Simulation summary

When LuMg3 (space group #115) is calculated with DFT-r2SCAN, the cell volume per atom is 24 Å^3/atom.
We ran DFT-HSE06 on B2O3 (space group #9) and found that its cell volume per atom is 12 Å^3/atom. When B2O3 (P3121) is measured, the volume is 9.05 Å³/atom (diffraction).
When CsSc2AsS2 (space group P-3m1) is calculated with r2SCAN+rVV10, the cell volume per atom is 24 Å^3/atom.
When RbCaFe4As4 (space group #123) is calculated with DFT-r2SCAN, the cell volume per atom is 21 Å^3/atom.
When GdAuGe (space group P63mc) is calculated with DFT-r2SCAN, the cell volume per atom is 21 Å^3/atom.
We ran r2SCAN+U on MnHfF6 (space group #31) and found that its cell volume per atom is 11 Å^3/atom.
When ordered AsSe0.5S0.5 (space group #15) is calculated with r2SCAN+rVV10, the cell volume per atom is 26 Å^3/atom.
When VMnB (space group #62) is calculated with DFT-r2SCAN, the cell volume per atom is 10 Å^3/atom.
When Li3InBr6 (space group C2/c) is calculated with r2SCAN+rVV10, the cell volume per atom is 25 Å^3/atom.
When CaLu2HfO6 (space group #31) (NM calculation) is calculated with DFT-r2SCAN, the cell volume per atom is 12 Å^3/atom.
We ran DFT-PBE on Rb2CuAs (space group #63) and found that its cell volume per atom is 32 Å^3/atom.
When CaRuRh2B2 (space group #65) is calculated with DFT-PBEsol, the cell volume per atom is 13 Å^3/atom.